{"compound": "CsCl-type cesium iodide", "space_group": "No. 221", "system": "(110) facet, 15.9 Å film", "method": "RPBE+D3(BJ)", "E_vac − E_VBM [eV]": 4.87, "experiment": "CsI (Pm-3m): ionisation energy = 6.4 eV (photoemission threshold)"}
{"compound": "Zr2Co2PSb", "space_group": "R3m", "system": "(11-20) surface, 4.2 Å film", "method": "GGA-PBEsol", "E_vac − E_VBM [eV]": 3.30}
{"compound": "ZnO (zinc oxide)", "system": "(10-10) facet, 5.7 Å film", "method": "GGA-PBE", "E_vac − E_VBM [eV]": 5.84, "experiment": "ionisation energy = 7.82 eV ((10-10) face)"}
{"compound": "chalcopyrite CdGeAs2", "space_group": "I-42d", "system": "(110) surface, 6.3 Å film", "method": "r²SCAN", "E_vac − E_VBM [eV]": 5.35}
{"compound": "PbSnO2", "space_group": "P4mm", "system": "sheet, 1 layer", "method": "DFT-LDA", "remark": "doubtful", "E_vac − E_VBM [eV]": 5.86}
{"compound": "Hf2ZrTi2S10", "space_group": "No. 5", "system": "nanosheet, 1 layer", "method": "rev-vdW-DF2", "E_vac − E_VBM [eV]": 6.39}
{"compound": "W2Mo2S5Se3", "system": "I_Se center (site 2 of 3) in a sheet, 11.1% I", "method": "LAK", "remark": "doubtful", "E_vac − E_VBM [eV]": 4.32}
{"compound": "Al2B3P5", "space_group": "No. 8", "system": "(010) facet, 6.8 Å film", "method": "DFT-LDA", "E_vac − E_VBM [eV]": 5.65}
{"compound": "ZrSnS4", "space_group": "No. 10", "system": "nanosheet, 2 layers", "method": "r2SCAN+D3(BJ)", "E_vac − E_VBM [eV]": 6.91}
{"compound": "WSeTe", "space_group": "Imm2", "system": "sheet, 1 layer", "method": "DFT-LDA", "E_vac − E_VBM [eV]": 5.12}
{"compound": "Cs3HBr2", "space_group": "No. 187", "system": "(11-20) facet, 4.9 Å film", "method": "GGA-PBE", "E_vac − E_VBM [eV]": 3.88}
{"compound": "BiS2 (bismuth disulfide)", "space_group": "No. 12", "system": "(001) facet, 22.0 Å film", "method": "GGA-PBEsol", "E_vac − E_VBM [eV]": 4.89}
{"compound": "MgScGaO4", "space_group": "No. 160", "system": "(11-20) facet, 6.6 Å film", "method": "HSE", "E_vac − E_VBM [eV]": 6.89}
{"compound": "Na3YCl6 (sodium yttrium chloride)", "space_group": "No. 148", "system": "(11-20) facet, 3.5 Å film", "method": "r²SCAN", "E_vac − E_VBM [eV]": 7.03}
{"compound": "Sn3GeSe8", "space_group": "No. 164", "system": "nanosheet, 2 layers", "method": "DFT-LDA", "E_vac − E_VBM [eV]": 6.11}
{"compound": "Sc5AlN6", "space_group": "No. 12", "system": "(100) facet, 19.9 Å film", "method": "r²SCAN", "E_vac − E_VBM [eV]": 3.46}
{"compound": "HfSnO4", "space_group": "No. 14", "system": "(010) facet, 9.6 Å film", "method": "GGA-PBE", "E_vac − E_VBM [eV]": 7.82}
{"compound": "θ-aluminum oxide", "space_group": "No. 12", "system": "(100) facet, 5.7 Å film", "method": "GGA-PBEsol", "E_vac − E_VBM [eV]": 7.03}
{"compound": "BiSbTe3", "space_group": "R3m", "system": "sheet, 3 layers", "method": "PBE0@PBE", "remark": "doubtful", "E_vac − E_VBM [eV]": 4.96}
{"compound": "In2TeSe", "space_group": "P63mc", "system": "sheet, 3 layers", "method": "DFT-LDA", "remark": "doubtful", "E_vac − E_VBM [eV]": 5.12}
{"compound": "9R-zinc sulphide", "space_group": "No. 160", "system": "(11-20) facet, 5.7 Å film", "method": "HSE", "E_vac − E_VBM [eV]": 6.86, "experiment": "ZnS (phase not stated): ionisation energy = 7.5 eV"}
{"compound": "CsNC", "space_group": "No. 38", "system": "(010) facet, 11.5 Å film", "method": "HSE", "E_vac − E_VBM [eV]": 6.78}
{"compound": "1T-PtSe2", "space_group": "P-3m1", "system": "sheet, 1 layer", "method": "DFT-LDA", "E_vac − E_VBM [eV]": 5.90}
{"compound": "CaMg2Bi2", "space_group": "No. 164", "system": "(11-20) facet, 7.1 Å film", "method": "GGA-PBEsol", "E_vac − E_VBM [eV]": 4.25}